Mg<sub>2</sub>V<sub>2</sub>O<sub>7</sub> (C2/m), -1% (100) biaxial strain; LDA; mean atomic volume 11.7 A^3/atom; vs expt.: unstrained Mg2V2O7 (P-1): volume = 12.13 Å³/atom (diffraction)
YAlN<sub>2</sub> (P3m1); GGA-PBEsol; compression modulus 138 GPa
FrCsRhF<sub>5</sub> (Pmmm); r²SCAN (remark: doubtful); CBM effective mass 0.77 mₑ
NaIrS<sub>2</sub> (R-3m); GGA-PBEsol; compression modulus 75 GPa
CdSn<sub>2</sub>As<sub>2</sub> (R-3m); GGA-PBEsol (remark: without LO-TO splitting); top zone-centre optical mode 177 cm-1
Mg4Cu4AsP3 (I4mm); HSE; computed energy band gap 0.49 eV
K<sub>3</sub>TlIn<sub>2</sub>I<sub>6</sub> (Cm); MS2; computed energy band gap 2.71 eV
SrTiPt (P4/nmm); r²SCAN; density of states within about 0.2 eV of the Fermi energy 0.955 states/eV per atom; free-carrier plasma energy averaged over all directions 3.357 eV; ω<sub>p</sub> (basal plane) 3.988 eV; intraband plasma frequency ω<sub>p</sub> (E ∥ c) 1.414 eV; directionally averaged resistivity–mean free path product 16.49 10⁻¹⁶ Ω m²; ρ<sub>0λ</sub> within the basal plane 11.61 10⁻¹⁶ Ω m²
RbLiCdTe<sub>2</sub> (I-4m2); GGA-PBEsol; minimum optical phonon frequency ω<sub>min</sub> at the Γ point (imaginary modes negative) 51.48 cm-1; direction-averaged optical dielectric constant 6.182; long-wavelength index of refraction (isotropic average) 2.486
VAu (P21/m); GGA-PBEsol; mean atomic volume 15.1 A^3/atom
Hf2Pt2S2Te5Se (Cm); LDA; density of states within about 0.4 eV of the Fermi energy 0.271 states/eV per atom
In4S4TeSe (Imm2), +4.5% shear strain between [010] and [001]; HSE; computed energy band gap 2.41 eV